Calculated properties

Na2UO4(100) slab (space group Pbam, orthorhombic), thickness t = 14.2 Å
functional: HSE06
calculated minimum direct band gap: 3.603 eV

K2Na2ThO4(001) slab (space group C2/m, monoclinic), thickness t = 14.2 Å
functional: rMS-RPBEl
remark: doubtful: it includes the strain energy of another functional's geometry
E_surf: 0.23 J/m2

MgHgZn2Se4 (space group Cm, monoclinic), Ga on the Hg site, 1/4 substitution
functional: HSE06
substitutional energy: 0.31 eV

Ru2CuAl3 (space group P4/nmm)
functional: r2SCAN+SOC
calculated bandgap energy: 0.00 eV

Ba2Si3O8 (space group P21/c), (001) surface, 13.9 Å film
functional: HSEsol
calculated minimum direct band gap: 2.641 eV

KReClF5 (space group I4mm, tetragonal)
functional: r2SCAN
net magnetic moment μ: 0.25 μ_B/atom

ScNi2Ga (space group Fm-3m)
functional: r2SCAN
volume: 13.4 Å³/atom
experimental value: volume 13.67 Å³/atom (diffraction)

Mg4Zn4S5Se3 (space group P3m1), neutral Se vacancy (site 3 of 3), 48-atom cell, from the pure elements
functional: PBEsol
ΔE_f: 3.38 eV

Ag3PSe4 (space group Pmn21, orthorhombic), Cr on the Ag site (site 2 of 2), 1/12 substitution
functional: HSE06
calculated largest energy gap near the Fermi level: 0.696 eV
calculated energy gap between occupied and unoccupied states: 0.696 eV
cell spin magnetic moment: 5 μB
largest single-site spin moment (m_max): 4.085 μB

AgCdInSe3 (space group Cm), (010) surface, 4.3 Å film
functional: r2SCAN
calculated minimum direct band gap: 1.779 eV

SnS2 (space group I-42d, tetragonal)
functional: PBEsol
ΔE_f: -0.32 eV per atom
experimental value: SnS2 (berndtite, P-3m1): formation enthalpy -40 kcal/mol

CrNi5C2N2 (space group Cm, monoclinic)
functional: SevenNet-0 (machine-learned potential)
remark: doubtful: it relaxed to a cell whose proportions differ from the given one's by over 8%
volume: 9.4 Å³/atom

Y2PtZn3 (space group Pmm2, orthorhombic), Al on the Zn site (next to 2 Pt and 1 Zn), 1/24 substitution
functional: r2SCAN
a: 3.603 Å
cell length b: 4.390 Å
lattice parameter c: 7.595 Å
mean dopant-site bond length (CN = 3): 2.521 Å
relative variation of the volume per atom: 0.195 %

YAu8Al2 (space group C2/m, monoclinic), La on the Y site, 1/4 substitution
functional: HSE06
electronic density of states near the Fermi level (within about 0.4 eV): 0.240 states/eV per atom

AlSiCN (space group P3m1, trigonal)
functional: HSE06
calculated bandgap energy: 4.44 eV

Nb13Au3 (space group Amm2, orthorhombic), neutral Au-site vacancy (next to 3 Au and 11 Nb), periodic cell with 32 atoms
functional: HSE06
electronic density of states near the Fermi level (within about 0.4 eV): 0.720 states/eV per atom

MgScCuZn (space group F-43m), neutral Zn-on-Sc antisite, 32-atom cell, from the pure elements
functional: r2SCAN
ΔE_f: 1.70 eV

RbTeS2 (space group P1, triclinic)
functional: optB88-vdW
volume: 33.1 Å³/atom

BaSi2 (space group P6/mmm, hexagonal), neutral Zn interstitial defect, periodic cell with 36 atoms
functional: PBEsol
electronic density of states near the Fermi level (within about 0.4 eV): 0.502 states/eV per atom

Zr2InGa2 (space group P4/mbm), Al substituting for Ga, 1 in 12
functional: r2SCAN
electronic density of states near the Fermi level (within about 0.4 eV): 0.446 states/eV per atom

La2FePdO6 (space group R-3, rhombohedral), neutral La-site vacancy, 30-atom supercell, elemental reference states
functional: MS1
remark: not the ground state; doubtful: it includes the strain energy of another functional's geometry
ΔE_f: 7.37 eV

TlPS3 (space group Immm)
functional: optB88-vdW
calculated minimum direct band gap: 1.709 eV

MgCuInTe3 (space group Cm, monoclinic), Cd on the In site, 1/6 substitution
functional: r2SCAN
substitutional energy: 0.29 eV

Li4IrO4 (space group I4/m), (110) surface, 10.1 Å film
functional: PBEsol
remark: not the ground state; doubtful: two programs disagree under PBEsol
E_surf: 0.58 J/m2

Ti4AlC2S(11-20) slab (space group P-6m2, hexagonal), thickness t = 6.2 Å
functional: GAM
electronic density of states near the Fermi level (within about 0.2 eV): 0.565 states/eV per atom

Pb2Cd2SnSe5(010) slab (space group R-3m, rhombohedral), thickness t = 8.4 Å
functional: LDA
remark: doubtful: it includes the strain energy of another functional's geometry
E_surf: 0.46 J/m2

TaIrCo6 (space group P4/mmm, tetragonal), neutral Ir-on-Ta antisite defect, periodic cell with 32 atoms
functional: r2SCAN+rVV10
electronic density of states near the Fermi level (within about 0.4 eV): 0.920 states/eV per atom
degree of spin polarisation around E_F: -47.41 %
cell spin magnetic moment: 41.67 μB
largest single-site spin moment (m_max): 1.946 μB

Mg6Bi2N(111) slab (space group Fm-3m, cubic), thickness t = 10.4 Å
functional: HSE06
calculated bandgap energy: 0.27 eV

LaFeO3 (space group Pnma, orthorhombic), S on the O site (5-fold site), 1/24 substitution
functional: MGGAC
electronic density of states near the Fermi level (within about 0.4 eV): 0.118 states/eV per atom
degree of spin polarisation around E_F: -86.52 %
largest single-site spin moment (m_max): 4.069 μB

MgCdZnSe3 (space group P3m1), (11-20) surface, 8.3 Å film
functional: TASK
valence band maximum below the vacuum level: 6.19 eV

Hf3Si2 (space group P4/mbm, tetragonal), Ir on the Si site, 1/12 substitution
functional: r2SCAN
remark: doubtful
substitutional energy: 0.77 eV

InAl2P2Sb(11-20) slab (space group P3m1, trigonal), thickness t = 8.1 Å
functional: r2SCAN+SOC
EA: 4.03 eV